Compound	Symmetry	expt.	Theory	Cell volume per atom [Å³ per atom]
Ni5Ta3O12	R-3	-	r2SCAN+U	11
NaTi2(PO4)3 (NTP)	R-3c, no. 167	-	r²SCAN	13
LiLa2LuSi2O8F2	P-1, no. 2	-	r²SCAN	13
CsRhCuAs2	I-4m2, no. 119	-	r²SCAN	24
TlLaCu6Al8O24	Pm-3, no. 200	-	r²SCAN	9
Ga2AlN3	I-4m2, no. 119	-	r²SCAN	11
FeSi2	P4/mmm	volume = 12.88 Å³/atom (diffraction)	r²SCAN	12
NaPd2GaSe4	I-42d, no. 122	-	HSE	29